Simulation summary

Calculations on SrZn3Al (I4mm) with DFT (LDA) yield a calculated bandgap energy of 0.0 eV. With rVV10, we obtain for ZnCd3At8 (P-3m1) a calculated bandgap energy of 0.9 eV. Calculations on Ag2SnSeSTe (Cc) with r2SCANh yield a calculated bandgap energy of 1.0 eV. With DFT-HSE06, we obtain for BaS3 (barium sulfide) (P-42_1m) a calculated bandgap energy of 2.5 eV. When BaS3 (P-421m) is measured, the band gap is 2.51 eV (nanostructure, diffuse reflectance). With DFT-HSE06, we obtain for Ti3Mo2Si3C8 (P3m1) a calculated bandgap energy of 0.0 eV. Calculations on MgBiS2I (C2/m) with DFT-HSE06 yield a calculated bandgap energy of 2.5 eV. With HSE06+D3(BJ), we obtain for β-V2O5 (ε_biax = +2.4% in the (001) plane) a calculated bandgap energy of 3.0 eV. When unstrained V2O5 (Pmmn) is measured, the band gap is 2.34 eV. Calculations on Zr2SiAsTe2 (P-4m2) (ε_biax = +2.25% in the (001) plane) with HSE06+D3(BJ) (remark: doubtful: it relaxed to a cell whose proportions differ from the given one's by over 8%) yield a calculated bandgap energy of 0.0 eV. Calculations on Pt2AgB (platinum silver boride) (R3m) with HISS yield a calculated bandgap energy of 0.0 eV. Calculations on La2Mn3CoGe4 (lanthanum manganese cobalt germanide) (C222) with HSEsol yield a calculated bandgap energy of 0.0 eV. With DFT-HSE06, we obtain for In4AuSb5 (indium gold antimonide) (I-4) (using the In4GaSb5 cell parameters) a calculated bandgap energy of 0.0 eV. Calculations on BSi2As (I-42d) (ε_biax = -0.75% in the (001) plane) with GW (G0W0@HSE06) (remark: doubtful) yield a calculated bandgap energy of 0.8 eV. With DFT-HSE06, we obtain for intermetallic TaAl3 (P6_3/mmc) a calculated bandgap energy of 0.0 eV. As measured, TaAl3 (I4/mmm) has a band gap of 0 eV (metallic, no gap). Calculations on intermetallic ZrIr2 (Cmmm) with vdW-DF-C09 yield a calculated bandgap energy of 0.0 eV. Experimentally, ZrIr2 (Laves, Fd-3m) has a band gap of 0 eV (a metal, no gap). Calculations on Na2TlPO4 (Imm2) with GW (G0W0@r2SCAN) yield a calculated bandgap energy of 5.5 eV. Calculations on BaAl2S4 (I422) with DFT-HSE06 yield a calculated bandgap energy of 4.9 eV. In the lab, BaAl2S4 (cubic, Pa-3) shows a band gap of 4.1 eV. Calculations on Ga2CS (I-42d) ((100) plane strained biaxially by -3.6%, remaining dimensions unchanged) with DFT-r2SCAN (remark: doubtful: two programs disagree under PBEsol) yield a calculated bandgap energy of 1.8 eV. With evGW0@r2SCAN, we obtain for AlSeH (P1) a calculated bandgap energy of 3.3 eV. With DFT-HSE06, we obtain for La3Ge (lanthanum germanide) (Pm-3m) a calculated bandgap energy of 0.0 eV. With M06-SX, we obtain for Ge5S2Se2Te (R3m) a calculated bandgap energy of 0.6 eV. With AM05, we obtain for ZnGa2Te4 (zinc gallium telluride) (P-42m) a calculated bandgap energy of 0.7 eV. In experiments on ZnGa2Te4 (defect chalcopyrite, I-4), the band gap is 1.35 eV (298 K, structure uncertain). Calculations on Ga2BP3 (P3m1) (under uniaxial strain of +1.2% in the [0001] direction) with B3LYP yield a calculated bandgap energy of 2.2 eV. Calculations on Si2ZrTiO8 (Imm2) with HISS yield a calculated bandgap energy of 4.6 eV. With evGW0@r2SCAN, we obtain for Cu3VS3Se (R3m) a calculated bandgap energy of 2.3 eV. With HISS, we obtain for MoW3Te8 (molybdenum tungsten telluride) (P-6m2) a calculated bandgap energy of 1.4 eV. Calculations on α-Bi2SeO5 (Aem2) (ε_biax = -1.6% in the (100) plane) with RS-DDH yield a calculated bandgap energy of 4.5 eV. With evGW0@r2SCAN, we obtain for B2AsSb (R3m) (under uniaxial strain of +3% in the [1-100] direction) a calculated bandgap energy of 1.1 eV. With r2SCAN+SOC, we obtain for intermetallic ScHfMo4 (F-43m) (2.5 GPa) a calculated bandgap energy of 0.0 eV. With LDA+U, we obtain for BeZn2Te3 (beryllium zinc telluride) (P3m1) (2 GPa) a calculated bandgap energy of 1.8 eV. With HISS, we obtain for intermetallic CoIrPt4 (C2/m) a calculated bandgap energy of 0.0 eV. With LC-ωPBE+SOC, we obtain for trigonal AgC2N3 (uniaxial [1-100] strain of +3%, laterally clamped) a calculated bandgap energy of 9.6 eV. With DFT-HSE06, we obtain for intermetallic LuIr (P6_3/mmc) (under uniaxial strain of +2.4% in the [0001] direction) a calculated bandgap energy of 0.0 eV.